Ba2ZnF6 (space group I4/mmm) by r²SCAN+U ΔSCF, scaled to measurement => estimated lowest 4f→5d absorption energy of Ce³⁺ 4.06 eV
Y2ScN3 (space group C2/m) by DFT-HSE06 => calculated Eg^dir 1.59 eV, crystal density 5.44 g cm⁻³, E_hull (compound itself excluded from the hull) 56 meV atom⁻¹
Ta₂P₄O₁₅(012) (space group No. 4) by DFT-r2SCAN (remark: may be polar) => surface energy per unit area 0.9 J m⁻²
Nd₂GaTe (space group No. 166) by DFT-r2SCAN (remark: 4f moments left out) => magnetization M 0.0 μB per atom
DyZn₅ (space group No. 191) by r²SCAN+rVV10 => crystal density 8.35 g cm⁻³, E_hull (compound itself excluded from the hull) -4 meV atom⁻¹, density of states at the Fermi level 0.29 per eV per atom
chromic oxide (Cr₂O₃) (space group No. 167) by DFT-r2SCAN => calculated band-gap energy 2.6 eV [measured: band gap = 3.4 eV]
LaIr₂B₂ (space group No. 70) by r²SCAN+rVV10 => crystal density 11.90 g cm⁻³, E_hull (compound itself excluded from the hull) -54 meV atom⁻¹, cohesive energy of the solid 7.23 eV/atom, density of states at the Fermi level 0.40 per eV per atom
PrCuGe₂ (space group No. 63) by r²SCAN+rVV10 => bulk modulus B0 96 GPa
CaPd2Ag (space group I4/mmm), (100) surface by DFT-r2SCAN => WF 3.7 eV
Tm2(CN2)3 (space group C2/m) by r²SCAN+rVV10 => ΔHf -1.0 eV/atom
Ra₂HoTaO₆ (space group No. 225) by DFT-r2SCAN => ΔHf -3.4 eV/atom
Ba₃Ni₆V₂O₈(AsO₄)₄ (space group No. 1) by r²SCAN+U+rVV10 => bulk modulus B0 78 GPa
CaNbO₄(001) (space group No. 2) by DFT-r2SCAN => surface energy per unit area 0.9 J m⁻²
CoIn₄ (space group No. 123), NM calculation by DFT-r2SCAN => crystal density 7.54 g cm⁻³, cohesive energy of the solid 2.80 eV/atom, density of states at the Fermi level 0.648 per eV per atom
Y₃Ti₅N₈ (space group No. 166) by DFT-r2SCAN => crystal density 5.73 g cm⁻³, E_hull (compound itself excluded from the hull) 144 meV atom⁻¹, cohesive energy of the solid 6.44 eV/atom, density of states at the Fermi level 0.35 per eV per atom
C14 HfAl₂(10-11) (space group No. 194) by DFT-r2SCAN => surface energy per unit area 1.8 J m⁻²
Ba₂Mg₁₅Al₂(11-20) (space group No. 166) by DFT-r2SCAN => surface energy per unit area 0.7 J m⁻²
Sc₂Ti₂O₇ (space group No. 227) by r²SCAN+D4 => cell volume per atom 11 A^3/atom
ordered In₀.₇₅Al₀.₂₅P (space group No. 121) by DFT-r2SCAN => shallow-donor binding energy in the hydrogenic effective-mass approximation 12.8 meV, effective donor Bohr radius aD 47.9 Å, total (electronic + ionic) dielectric constant ε0 for screening of a point charge 11.7
LaAg(CO₃)₂ (space group No. 15), neutral oxygen vacancy defect, O-rich conditions by DFT-HSE06 => E_form 3.8 eV
ThGa₂ (space group No. 191) by r²SCAN+rVV10 => cell volume per atom 22 A^3/atom [measured: volume = 22.17 Å³/atom (diffraction)]
Zn₃In₂Se₆ (space group No. 146) by r²SCAN+rVV10 => cell volume per atom 25 A^3/atom
Sc₂HfS₄ (space group No. 12) by r²SCAN+rVV10 => bulk modulus B0 85 GPa
tricesium hexafluoroscandate (Cs₃ScF₆) (space group No. 128) by DFT-r2SCAN => crystal density 4.21 g cm⁻³, E_hull (compound itself excluded from the hull) -13 meV atom⁻¹, cohesive energy of the solid 4.67 eV/atom
HeCu₁₆ (space group No. 229), NM calculation by DFT-r2SCAN => cell volume per atom 11 A^3/atom
W₂Mo₃Si₃ (space group No. 72) by DFT-PBEsol => area-averaged γ of the equilibrium crystal shape (ECS) 2.67 J m⁻², largest {hkl} Wulff area fraction 15 %, equilibrium crystal shape (ECS) flatness 1.03, Wulff shape elongation 1.04, sphericity of the equilibrium crystal shape 0.97, E_form (5 nm NP) -0.080 eV/atom
TlLaP₂S₆ (space group No. 14) by PBEsol ΔSCF, scaled to measurement => estimated lowest 4f→5d absorption energy of Ce³⁺ 3.56 eV
Sc3RhO6 (space group R-3), interstitial O by the study of a defect (r²SCAN, against HSE06's band edges) => formation energy of the defect with the Fermi level at mid-gap, under growth conditions that favour it 1.92 eV, formation energy of the interstitial with the Fermi level at midgap, referenced to the pure element 0.65 eV, defect formation energy at mid-gap on the lowest-energy site under the most favorable growth conditions 1.92 eV
Tm₅Ir₄Ge₁₀ (space group No. 127) by DFT-r2SCAN (remark: 4f levels left out) => calculated band-gap energy 0.0 eV
beta-Ga2O3 (space group C2/m) by G0W0@r²SCAN, before the exciton => one-shot GW bandgap before subtracting the exciton binding energy 4.83 eV
LaCu₇O₁₂ (space group No. 204) by r²SCAN+U => ΔHf -1.0 eV/atom
Au₁₂ZnIn₃(031) (space group No. 25) by DFT-r2SCAN => surface energy per unit area 0.7 J m⁻²